crystal; symmetry; system; functional; remark; result; experiment
alpha-LiGaO2; -; -; GW (G₀W₀@PBE); -; theoretical smallest direct gap 6.331 eV; LiGaO2 (Pna21): band gap = 5.2 eV
cubic TiC; -; -; r2SCAN meta-GGA; without LO-TO splitting; top optical phonon 512 cm⁻¹; -
hexagonal Na3Sb; -; biaxial ε_∥ = -1%, (0001) plane; PET-OMat-S (machine-learned potential); -; "energy relative to the unstrained cell 0.954 meV/atom; mean in-plane stress, positive in tension -0.521 GPa"; -
Nb3In; Fm-3m; -; r2SCAN meta-GGA; -; volume 19.0 Å³ per atom; Nb3In (Pm-3n): volume = 18.64 Å³/atom (diffraction)
BeHgS2; #160; uniaxial strain ∥ [0001]: +3.6%; LAK; -; "hole mass (harmonic mean over directions) 0.416 m_e; energy relative to the unstrained cell 11.30 meV/atom; uniaxial stress, positive in tension 5.024 GPa"; -
InGaAlP3; P3m1; -; DFT (PBEsol); -; lowest optical phonon at the zone centre (negative if imaginary) 57.15 cm⁻¹; -
TiSiC2; #115; biaxial ε_∥ = +2%, (110) plane; rSCAN; -; volume 11.8 Å³ per atom; -
AlH3; #167; biaxial ε_∥ = +0.75%, (0001) plane; DFT (PBEsol); -; theoretical smallest direct gap 2.405 eV; unstrained AlH3 (R-3c): optical gap = 3.72 eV (powder, UV-vis diffuse reflectance absorption edge)
hcp Zn; #194; -; DFT (PBEsol); -; "density of states within about 0.4 eV of the Fermi level 0.222 states/eV per atom; highest zone-centre vibration of the computed cell 217.9 cm⁻¹"; -
Ga4Sb3P; #215; -; DFT-LDA; -; volume 25.6 Å³ per atom; -
MoSeTe; #160; -; HSE06@PBE; -; theoretical band gap 0.97 eV; -
SrWSe4; #88; -; PET-OMAD-S (machine-learned potential); without LO-TO splitting; top optical phonon 314 cm⁻¹; -